Simulation summary

Calculations on SnHfSi2O8 in I-4m2 (+2% biaxial strain in the (110) plane, other dimensions held) with DFT (PBEsol) yield a computed smallest direct gap of 2.405 eV. Calculations on rock-salt CaS in Fm-3m with HSE06@PBE yield a computed smallest direct gap of 4.418 eV. In experiments on it, the smallest direct gap is 5.3 eV. Calculations on SnSi7 in Cm (+1.5% uniaxial strain along [100]) with PBE0@PBE yield a computed smallest direct gap of 1.512 eV. Calculations on MgCu2SiSe4 in Pmn21 (-4.5% uniaxial strain along [100]) with WC yield a computed smallest direct gap of 0.798 eV. With mBJ, we obtain for Ta2O5 in Pmmn a computed smallest direct gap of 4.065 eV. Measurements on Ta2O5 (Amm2) find a band gap of 4.0 eV (powder, diffuse reflectance). With PBE0@PBE, we obtain for realgar (AsS) in P21/c (+3.6% shear strain between [010] and [001]) a computed smallest direct gap of 3.195 eV. Calculations on tetragonal GeO2 with GW (G0W0 from PBE) yield a computed smallest direct gap of 3.648 eV. In the lab, GeO2 (P42/mnm) shows a band gap of 4.68 eV (rutile, 10 K, optical absorption). Calculations on MoW3Se5Te3 in Pm with B3LYP (remark: doubtful: the step to a band edge, which was taken from another method's bands, may not hold here) yield a computed smallest direct gap of 1.565 eV. Calculations on B3 MgTe with revPBE+D3(BJ) yield a computed smallest direct gap of 2.694 eV. Experimentally, it has a band gap of 3.6 eV. Calculations on NbSe2F in Amm2 with PBE0 (remark: doubtful: the run may have ended in a false, metastable or unconverged electronic or spin state) yield a computed smallest direct gap of 0.595 eV. With r2SCAN meta-GGA, we obtain for HfSnZr2O6Se2 in Fmm2 a computed smallest direct gap of 2.124 eV. With r2SCAN meta-GGA, we obtain for LuKS2 in R-3m (-3% biaxial strain in the (10-10) plane) a computed smallest direct gap of 3.341 eV. With r2SCANh, we obtain for Bi4AsO4I in C2/m (+0.75% uniaxial strain along [001]) a computed smallest direct gap of 1.068 eV. With SCAN, we obtain for ZrSi3O8 in Fmm2 a computed smallest direct gap of 5.391 eV. Calculations on CdCl2 in P-4m2 with GW (G0W0 from PBE) yield a computed smallest direct gap of 5.043 eV. In the lab, CdCl2 (R-3m) shows a band gap of 6.4 eV (single crystal, near-normal-incidence reflectance). With mBJ, we obtain for Nb2AgNaO6 in R3 a computed smallest direct gap of 2.004 eV.